When Ag4CuNiSn2 (Pm) (+1.6% biaxial strain in the (100) plane) is calculated with DFT (PBE), the distance from Ni to its farthest first-shell neighbor is 3.224 Å and the (100) out-of-plane strain is -2.095 %.

We ran SevenNet-0 (machine-learned potential) on Ca2PdO2Cl2 (I4/mmm) (remark: without LO-TO splitting) and found that its maximum zone-center phonon frequency (no LO-TO splitting) is 556 cm^-1.

We ran DFT (PBE) on orthorhombic TiSnS₄ (Imma, no. 74) (biaxial ε∥ = -4.5%, (001) plane) and found that its V/N is 21.3 A^3/atom.

When cubic zirconium silicate (ZrSiO₄) (F4̄3m, no. 216) is calculated with MACE-MPA-0+D3(BJ) (machine-learned potential), the B0 is 100 GPa. Experiment gives ZrSiO4 (zircon, I41/amd) a bulk modulus of 233.3 GPa (293 K, resonant ultrasound spectroscopy).

We ran DFT (PBEsol) on Hf3W3Sb2 (R32) and found that its E_f is -0.02 eV per atom.

When rhombohedral Zr₂V₃Ni (R3̄m, no. 166) is calculated with WC, the V/N is 15.5 A^3/atom.

When monoclinic CoNiO₂ (P2/m, no. 10) (biaxial ε∥ = +2.4%, (100) plane) is calculated with AM05, the largest local magnetic moment (spin contribution) is 2.372 Bohr magnetons.

When orthorhombic InCuO (Aem2, no. 39) is calculated with revPBE, the E_f is -0.36 eV per atom.

When tetragonal K₂HF (P4/mmm, no. 123) (biaxial ε∥ = +2%, (110) plane) is calculated with r2SCAN meta-GGA, the me* is 0.75 m₀.

When orthorhombic GdOs₂AlC (Cmcm, no. 63) is calculated with PBE+U, the a-axis lattice constant is 4.035 Å, the unit-cell edge length b is 11.09 Å and the c-axis lattice parameter is 7.252 Å.

When monoclinic In₃AsSb₂ (Cm, no. 8) (ordered, space group Imm2) is calculated with DFT (PBE), the a-axis lattice constant is 7.944 Å, the unit-cell edge length b is 13.76 Å, the c-axis lattice parameter is 4.582 Å, the crystallographic density Dx is 5.377 g/cm3 and the average nearest-neighbour interatomic distance is 2.749 Å.

We ran r2SCAN meta-GGA on hexagonal boron nitride and found that its calculated electronic band gap is 4.15 eV. In the lab, it shows a band gap of 5.96 eV (hexagonal, indirect).

We ran DFT (PBEsol) on indium arsenide (InAs) (biaxial ε∥ = -1.2%, (111) plane) and found that its strain-induced change in total energy is 2.969 meV atom⁻¹ and its mean biaxial stress (tension positive) is -1.428 GPa.

When Mg2TiHfO6 (R3) is calculated with GW (G₀W₀@PBEsol), the calculated electronic band gap is 6.09 eV.

We ran WC on orthorhombic PbCdS₂ (Pmn2₁, no. 31) and found that its E_f is -0.50 eV per atom.

When tetragonal carbon dioxide (CO₂) (P4₂/mnm, no. 136) is calculated with SevenNet-l3i5 (machine-learned potential), the E_f is -0.07 eV per atom.